* TlSn<sub>2</sub>Cl<sub>5</sub> (I4/mcm, no. 140): DFT-HSE06 calculated band gap 3.75 eV
* Hg3Nb2O2F8 (P1): DFT-HSE06 calculated band gap 2.48 eV
* ordered PbBr<sub>0.5</sub>Cl<sub>1.5</sub> (Pmn2<sub>1</sub>, no. 31): r2SCAN+rVV10 calculated band gap 4.00 eV
* CsYZnSe<sub>3</sub> (Cmcm, no. 63): DFT-HSE06 calculated band gap 3.13 eV [observed: band gap = 2.41 eV ((010) face, optical)]
* CsKZrF6 (F-43m): DD-r2SCANH with spin-orbit coupling calculated band gap 13.30 eV
* K<sub>3</sub>BaSbTe (Pmmn, no. 59): DFT-HSE06 calculated band gap 1.22 eV
* LuZnF<sub>5</sub> (Cm, no. 8): DFT-HSE06 calculated band gap 7.32 eV
* KBaCl<sub>3</sub> (P3m1, no. 156): DFT-HSE06 calculated band gap 6.48 eV
* LiZnSi (P-6m2): DFT-r2SCAN calculated band gap 0.00 eV
* ordered GaSe<sub>0.25</sub>S<sub>0.75</sub> (P3m1, no. 156): DFT-HSE06 calculated band gap 2.24 eV
* CaSnN2 (Pna21): DFT-HSE06 calculated band gap 2.47 eV [observed: CaSnN2 (R-3m): band gap = 2.3 eV (UV-vis diffuse reflectance)]
* Si6XeO12 (R-3): DFT-HSE06 calculated band gap 7.50 eV